First-principles data

[r2SCAN] Cu₂CdHfS₄ in No. 82: modulus of rigidity (G) = 19 GPa, Young's modulus E = 52 GPa
[r2SCAN] (210)-oriented TiO₂ surface in No. 221: E_surf = 1.09 J/m^2; vs experiment: TiO2 (rutile, P42/mnm): mean surface energy = 2.2 J/m² (surface enthalpy)
[r2SCAN] La3Ru in Pnma: E_form = -0.25 eV per atom
[HSE06] NaNbN₂ in No. 15: calculated direct gap E_g^dir = 2.68 eV, calculated band-gap energy (incl. SOC) = 2.24 eV
[r²SCAN+rVV10] RbIn(CO₃)(OH)₂ in No. 63: net magnetization = 0.00 μ_B/atom
[r2SCAN] In₂Hf₄N₃ in No. 166: net magnetization = 0.00 μ_B/atom
[the study of a defect (r²SCAN, against HSE06's band edges)] SrLaAlTiO₆ in No. 146, gold in an interstitial position: E_form (mid-gap Fermi level, growth conditions favoring the defect) = 7.53 eV, mid-gap formation enthalpy ΔH_f of the Au interstitial (Δμ_Au = 0 relative to the element) = 7.53 eV
[r2SCAN] Zr₂CO in No. 227: Wulff-shape surface energy Σγ_hkl A_hkl/ΣA_hkl = 1.86 J/m^2, area fraction of the dominant facet family in the Wulff shape = 52 %, flatness of the crystal's equilibrium form = 1, elongation of the crystal's equilibrium form = 1, sphericity of the Wulff shape = 0.93, E_f of a 5 nm nanoparticle = -1.781 eV per atom
[r²SCAN, against HSE06's band edges] rock-salt BaO in No. 225, potassium substitutional on barium: acceptor transition level of the dopant relative to the valence-band maximum = 0.25 eV, depth ΔE of the deepest defect level from the closer of E_c and E_v = 0.25 eV
[r2SCAN] SnB₆ in No. 156: E_form = 0.08 eV per atom
[r²SCAN+rVV10] Sb₂SeS₂ in No. 62: atomic volume = 28.2 Å³ per atom
[HSE06 with spin-orbit coupling] In8AsP7 in Pm: decrease in the HSE06 bandgap on including SOC = 0.05 eV
[HSE06] AgZnInTe3 in Cm: hole Fermi surface complexity factor (HSE06) = 1.3, HSE06 hole effective mass along the lightest direction = 0.15 mₑ, HSE06 hole effective mass along the heaviest direction = 1.62 mₑ, min[E_VB1(k) − E_VB2(k)] for the top two valence bands near the VBM (HSE06) = 0.16 eV, assured HSE06 complexity factor for holes = 1.3, assured DOS mass m_d* for holes from HSE06 = 0.38 mₑ
[r2SCAN] (001)-oriented CaYNiGa₃ surface in No. 119, spin-restricted: electron work function = 2.51 eV
[r²SCAN+U] BeTa₁₂Mo₁₁O₄₈ in No. 42: E_form = -2.69 eV per atom
[HSE06] LiTaO₃ in No. 62: calculated direct gap E_g^dir = 4.16 eV, calculated band-gap energy (incl. SOC) = 4.16 eV, crystallographic density D_x = 7.57 g/cm3, ΔE vs. competing phases = 110 meV per atom; vs experiment: LiTaO3 (R3c): smallest direct gap = 4.9 eV (298 K), band gap = 4.71 eV (UV absorption edge), density = 7.454 g/cm³
[HSE06 with spin-orbit coupling where it matters, at 300 K] BaSr₂(AsO₄)₂ in No. 166: HSE06 electron DOS mass = 0.40 mₑ
[r2SCAN] ZrPtGa in No. 189: modulus of rigidity (G) = 77 GPa, Young's modulus E = 200 GPa
[r2SCAN] (011̄1)-oriented SrZr₂ON₂ surface in No. 164: electron work function = 2.67 eV
[HSE06] K₂MgO₂ in No. 72: calculated E_gap = 4.25 eV
[r2SCAN] Lu6Ta3C8 in P-31m, (2-1-11) surface: E_surf = 1.42 J/m^2
[r2SCAN] (001)-oriented LuZrGa₄ surface in No. 119: E_surf = 0.95 J/m^2
[r2SCAN] Ca₃PoO₆ in No. 148: self-trapping energy E_ST for electrons = 0.57 eV, self-trapped electron level depth = 1.58 eV, electron self-trapping energy at a metal or metalloid site = 0.57 eV
[r2SCAN] CoV(BO₃)₂ in No. 148: net magnetization = 0.20 μ_B/atom